DFT results

* rock-salt sodium bromide, at 1.5 GPa: PET-OMAD-S (machine-learned potential) (remark: without LO-TO splitting) highest-frequency Γ mode without LO–TO splitting 157 cm-1 [experiment: NaBr (Fm-3m): highest zone-centre phonon = 135 cm⁻¹ (film, far-infrared transmission)]
* hcp rhenium, +1.5% biaxial strain in the (10-10) plane: vdW-DF-C09 (remark: without LO-TO splitting) highest-frequency Γ mode without LO–TO splitting 115 cm-1
* NiMo3 (#221): r²SCAN (remark: without LO-TO splitting) highest-frequency Γ mode without LO–TO splitting 267 cm-1
* zinc-blende SnGe: PET-OMAD-S (machine-learned potential) (remark: without LO-TO splitting) highest-frequency Γ mode without LO–TO splitting 227 cm-1
* B2 IrSc: PBEsol (remark: without LO-TO splitting) highest-frequency Γ mode without LO–TO splitting 214 cm-1
* thallium chloride (#225): PBEsol (remark: without LO-TO splitting) highest-frequency Γ mode without LO–TO splitting 81 cm-1 [experiment: TlCl (Pm-3m): zone-centre TO phonon = 63.7 cm⁻¹ (table mostly at 300 K)]
* B2 WMo (Pm-3m): PBEsol (remark: without LO-TO splitting) highest-frequency Γ mode without LO–TO splitting 187 cm-1
* layered RhLiO2 (#166): PBEsol (remark: without LO-TO splitting) highest-frequency Γ mode without LO–TO splitting 506 cm-1
* GaAl2N3 (I-4m2): PBEsol (remark: without LO-TO splitting) highest-frequency Γ mode without LO–TO splitting 766 cm-1
* 2H-SiC (P63mc), at 3 GPa: Vashishta (force field) (remark: without LO-TO splitting) highest-frequency Γ mode without LO–TO splitting 1029 cm-1 [experiment: SiC (3-layer polytype, F-43m) at ambient pressure: highest zone-centre phonon = 795 cm⁻¹ (Raman)]
* NbSiC2 (#115): PBEsol (remark: without LO-TO splitting) highest-frequency Γ mode without LO–TO splitting 704 cm-1
* ZnMgO2 (#156), +4.5% uniaxial strain along [0001]: PBEsol (remark: without LO-TO splitting) highest-frequency Γ mode without LO–TO splitting 521 cm-1
* Be2C (Fm-3m), +1.5% biaxial strain in the (001) plane: PBEsol (remark: without LO-TO splitting) highest-frequency Γ mode without LO–TO splitting 715 cm-1
* SnAuLi2 (#216): PET-OMAD-S (machine-learned potential) (remark: without LO-TO splitting) highest-frequency Γ mode without LO–TO splitting 344 cm-1
* dinickel boride (#140): PET-OMAD-S (machine-learned potential) (remark: without LO-TO splitting) highest-frequency Γ mode without LO–TO splitting 494 cm-1
* Ta3AlC (Pm-3m): PBEsol (remark: without LO-TO splitting) highest-frequency Γ mode without LO–TO splitting 714 cm-1
* NbRuSi (F-43m): PBEsol (remark: without LO-TO splitting) highest-frequency Γ mode without LO–TO splitting 268 cm-1
* Heusler SnPd2Lu: PBEsol (remark: without LO-TO splitting) highest-frequency Γ mode without LO–TO splitting 138 cm-1
* chalcopyrite copper indium sulfide (#122): PBEsol (remark: without LO-TO splitting) highest-frequency Γ mode without LO–TO splitting 319 cm-1 [experiment: highest zone-centre phonon = 328 cm⁻¹ (infrared spectroscopy)]
* AlSc2N3 (#164), +1% biaxial strain in the (10-10) plane: PBEsol (remark: without LO-TO splitting) highest-frequency Γ mode without LO–TO splitting 688 cm-1
* cubic gallium arsenide, -1.5% uniaxial strain along [001]: PBEsol (remark: without LO-TO splitting) highest-frequency Γ mode without LO–TO splitting 270 cm-1 [experiment: unstrained GaAs (F-43m): highest zone-centre phonon = 269.1 cm⁻¹ (polycrystal, 295 K, micro-Raman)]
* AgLa (#221), on the lattice of ScAg: r²SCAN (remark: without LO-TO splitting) highest-frequency Γ mode without LO–TO splitting 182 cm-1
* half-Heusler CoZrAs: LDA (remark: without LO-TO splitting) highest-frequency Γ mode without LO–TO splitting 263 cm-1
* B2 ruthenium aluminide (#221), +2.4% biaxial strain in the (001) plane, other dimensions held: SevenNet-0 (machine-learned potential) (remark: without LO-TO splitting) highest-frequency Γ mode without LO–TO splitting 152 cm-1